compound, symmetry, method, remark, V/N [Å³/atom], observed
pyrite-type platinic oxide, -, SevenNet-l3i5 (machine-learned potential), -, 10.4, -
alpha-cristobalite germanium oxide, -, r²SCAN, -, 14.7, GeO2 (P42/mnm): volume 9.21 Å³/atom (diffraction)
GeTe2Y3, P-3m1, r²SCAN, -, 28.3, -
Al2GaN2P, P3m1, r2SCAN+D3(BJ), -, 13.5, -
CuRh4Zr5, P4/mmm, PBEsol, -, 17.1, -
Cd2Pr, P6/mmm, PBEsol, -, 23.0, Cd2Pr (P-3m1): volume 25.29 Å³/atom (diffraction)
S4SnTi, Imma, r²SCAN, -, 21.9, -
CrTi5, Cmmm, r²SCAN, -, 16.2, -
F6MnPt, R-3, PBEsol, not the ground state, 13.7, volume 13.30 Å³/atom (diffraction)
CaSbSe2F, P4/nmm, rev-vdW-DF2, -, 22.7, -
Al3InO6, C2/m, PBEsol, -, 9.9, -
NpSi, Cmcm, PBEsol, -, 17.2, NpSi (Pnma): volume 21.18 Å³/atom (diffraction)